cubic AsAuSr2 in Fm-3m, #225 was studied in r2SCAN, where its volume equals 27.5 Å³ per atom. rhombohedral N4PU3 in R-3m, #166 was studied in r2SCAN, where its largest atomic moment equals 0.90 μB, its magnetisation equals 0.29 T, its size of the spin polarisation at Fermi level equals 100 % and its lead of parallel spins over the best other order equals 13 meV per magnetic atom. FeRuSbO6 in P42nm was studied in r2SCAN+U, where its volume equals 10.9 Å³ per atom. tetragonal Ag2AsKSe4 in I-42m, #121 was studied in r2SCAN+rVV10, where its net moment equals 0.00 μB per atom. orthorhombic HgSiTe4Tl2 in C222, #21 was studied in r2SCAN+rVV10, where its volume equals 32.5 Å³ per atom. Within r2SCAN+U, cubic cesium manganese bromide (CsMnBr3) in Pm-3m, #221 is found to have a volume of 31.9 Å³ per atom. Experiment gives CsMnBr3 (P63/mmc) a volume of 32.76 Å³/atom (diffraction). Within r2SCAN, tetragonal BaFe2GeP in I4mm, #107 is found to have an energy of formation of -0.49 eV per atom. tetragonal NiPTh in P4/nmm, #129 was studied in r2SCAN, where its energy of formation equals -1.01 eV per atom.